Simulation summary

Crystal & Symmetry & System & Method & Remark & Result & measured \\
\hline
TiV2C2 & Immm, #71 & - & PBEsol & - & enthalpy of formation -0.71 eV per atom & - \\
TiCuIn & P63/mmc & - & PBEsol & - & lowest zone-centre optic mode frequency (negative when imaginary) 77.52 cm-1; phonon contribution to the basal-plane electrical resistivity at 300 K 82.08 μΩ-cm; phonon resistivity ρ_ph parallel to c at T = 300 K 15.26 μΩ-cm; λ_ep 0.454; electron mean free path λ (300 K) 3.201 nm & - \\
Ba2Zn2AsSbF2 & P4mm, #99 & - & r2SCAN & - & atomic volume 22.8 Å³/atom & - \\
MgHgO2 & R-3m & +2.4% uniaxial strain along [0001], other dimensions held & r2SCAN & - & E(ε) − E(0) 9.821 meV per atom; uniaxial stress (tension positive) 9.986 GPa & - \\
HfZr2PbO8 & I-42m, #121 & 5 GPa & PBEsol & - & lowest zone-centre optic mode frequency (negative when imaginary) 62.98 cm-1; mean clamped-ion dielectric constant 6.045; long-wavelength index of refraction (isotropic average) 2.459; birefringence n_∥ − n_⊥ relative to the optic axis -0.151 & - \\
LaHfNbO6 & P-31c, #163 & -0.5% (0001) biaxial strain & PBEsol & - & atomic volume 14.0 Å³/atom & - \\
Cu2Si & Cmcm & - & HSE06 & - & calculated band gap E_g 0.00 eV & - \\
ScMnFeCo3 & R3m, #160 & - & r2SCAN+rVV10 & - & total magnetic moment per atom 1.79 μB/atom & - \\
Pb3SnSeTe3 & P4/mmm, #123 & +1% (001) biaxial strain & HSE06 & - & calculated band gap E_g 0.24 eV & - \\
YGaAl2N4 & Pmm2, #25 & - & r2SCAN & - & enthalpy of formation -1.25 eV per atom & - \\
MgAg2Te2 & P-3m1, #164 & - & LDA & - & atomic volume 23.6 Å³/atom & - \\
ZrV2CuN & P4/mmm, #123 & - & PBEsol & - & atomic volume 13.1 Å³/atom & - \\
TaCoNi2 & Fmmm, #69 & - & PBEsol+DMFT & - & calculated band gap E_g 0.00 eV & - \\
Zr2Au3In2 & R-3m, #166 & - & HSE06 & - & calculated band gap E_g 0.00 eV & - \\
V2CdCl6 & C2/m & - & SOGGA & not the ground state; doubtful: it includes the strain energy of another functional's geometry & enthalpy of formation -1.09 eV per atom & - \\
SrFe2SiP & I4mm, #107 & same cell size and shape as CaFe2SiP & r2SCAN & without LO-TO splitting & highest Γ-point phonon frequency 456 cm-1 & - \\
tetragonal HfO2 & - & -3.6% biaxial strain parallel to (001), zero out-of-plane strain & r2SCAN & - & E(ε) − E(0) 64.76 meV per atom; average in-plane stress (tensile positive) -27.86 GPa & - \\
Ag2VPO6 & C2/m, #12 & -2% (010) biaxial strain & PBEsol & - & atomic volume 11.9 Å³/atom & unstrained Ag2VPO6 (C2/m): volume 12.33 Å³/atom (diffraction) \\
CdAs2 & I4122 & - & r2SCANh & - & calculated minimum vertical band gap 1.603 eV & - \\
RhAl7 & P4/mmm, #123 & - & PBEsol & without LO-TO splitting & highest Γ-point phonon frequency 356 cm-1 & - \\
Be2SbN3 & Cmc21 & at 10 GPa & optPBE-vdW & - & calculated minimum vertical band gap 1.796 eV & - \\
ordered Cd0.5Zn0.5Se & P-4m2, #115 & -2% (001) biaxial strain & PBEsol & - & E(ε) − E(0) 4.127 meV per atom; average in-plane stress (tensile positive) -1.230 GPa & - \\
ZnWO4 & P2/c & -1.2% uniaxial strain along [001] & DD-r2SCANH & - & calculated minimum vertical band gap 5.087 eV & - \\
BaInSiH & P3m1, #156 & - & PBEsol & doubtful & static dielectric constant ε_0 24.6 & - \\